Computed values

Formula & Symmetry & Case & Theory & Volume [Å³/atom] & observed \\
\hline
SrIr$_{2}$In$_{9}$ & P6/mmm, hexagonal & under biaxial strain of -2.4% in the (11$\bar{2}$0) plane & r2SCAN meta-GGA & 23.9 & - \\
Al$_{3}$SbO$_{7}$ & R3m, rhombohedral & - & r2SCAN meta-GGA & 11.2 & - \\
lithium thioantimonate(III) (Li$_{3}$SbS$_{3}$) & R$\bar{3}$, rhombohedral & under biaxial strain of +1% in the (0001) plane & r2SCAN meta-GGA & 21.2 & - \\
AgAlTe2 & I-42d & at 4.5 GPa & HSE06 hybrid DFT & 28.4 & AgAlTe2 (I-42d) at ambient pressure: volume = 29.31 Å³/atom (diffraction) \\
1T-titanium(IV) telluride & - & under biaxial strain of -1% in the (11$\bar{2}$0) plane & HSE06+D3(BJ) & 24.1 & unstrained TiTe2 (P-3m1): volume = 26.76 Å³/atom (diffraction) \\
Mg$_{2}$MnGa$_{3}$ & R$\bar{3}$m, rhombohedral & - & SevenNet-l3i5 (machine-learned potential) & 16.7 & - \\
LuFeGa5 & P4/mmm & - & PET-OMat-S (machine-learned potential) & 17.1 & - \\
In$_{3}$GaAs$_{3}$Sb & Amm2, orthorhombic & - & r²SCAN+SOC & 28.6 & - \\
copper(I) chromite (CuCrO$_{2}$) & P6$_{3}$/mmc, hexagonal & under biaxial strain of -1.5% in the (0001) plane & MACE-MPA-0 (machine-learned potential) & 11.3 & unstrained CuCrO2 (P63/mmc): volume = 10.92 Å³/atom (diffraction) \\
Ca3Ga4Si2 & C2/m & +2% uniaxial strain along [100] & DFT (PBEsol) & 21.6 & - \\
Ti4ReSe8 & C2/m, no. 12 & - & DFT (PBEsol) & 19.4 & - \\
In$_{2}$Al$_{2}$BP$_{5}$ & Cm, monoclinic & under biaxial strain of -2.4% in the (010) plane & DFT (PBEsol) & 19.5 & - \\